r2SCAN predicts that LuHfAu4 in No. 123 has a formation energy of -0.77 eV/atom.
r2SCAN+rVV10 predicts that Ag2Te3Se in No. 164 has a magnetic moment of 0.00 μB/atom.
optB86b-vdW gives IrOsO2Br4 in C2/m (remark: the magnetic order is undecided) a magnetic moment of 0.01 μB/atom.
r2SCAN predicts that Pd2InAl in No. 225 has a formation energy of -0.67 eV/atom.
r2SCAN predicts that ScVNi6 in No. 194 (remark: the magnetic order is undecided) has a largest atomic moment of 0.21 μB, a magnetisation of 0.02 T, a size of the spin polarisation at Fermi level of 69 % and a lead of parallel spins over the best other order of 3 meV per magnetic atom.
phonons alone in PBEsol, at 300 K predicts that BaRuRhB2 in No. 119 has a mean free path of electrons at 300 K of 3.7 nm.
r2SCAN+D4 predicts that RhTe3 in No. 58 has a formation energy of -0.33 eV/atom.
r2SCAN+rVV10 gives NaGeP in No. 186 a formation energy of -0.36 eV/atom.
HSE06 predicts that NbOsSb in No. 216 has a calculated least direct gap of 2.25 eV.
r2SCAN predicts that BiSbAsF9 in No. 5 has a volume of 15.9 Å³/atom.
HSE06 predicts that Li2ZrAs2 in No. 164 has a density of 4.59 g/cm³ and an energy above competing phases of -22 meV/atom.
r2SCAN gives CsLiMnS2 in No. 119 a largest atomic moment of 4.10 μB, a magnetisation of 0.00 T and a lead of parallel spins over the best other order of -128 meV per magnetic atom.
r2SCAN predicts that CaCdPb in P-62m has a formation energy of -0.51 eV/atom.
r2SCAN predicts that K2Pb2O3 in No. 155 has a volume of 22.6 Å³/atom. When K2Pb2O3 (I213) is measured, the volume is 21.31 Å³/atom (diffraction).
r2SCAN predicts that Cs2AgPdCl5 in No. 123 has a volume of 30.0 Å³/atom.
r2SCAN predicts that Ti2NbSb in Ama2 has a magnetic moment of 0.41 μB/atom.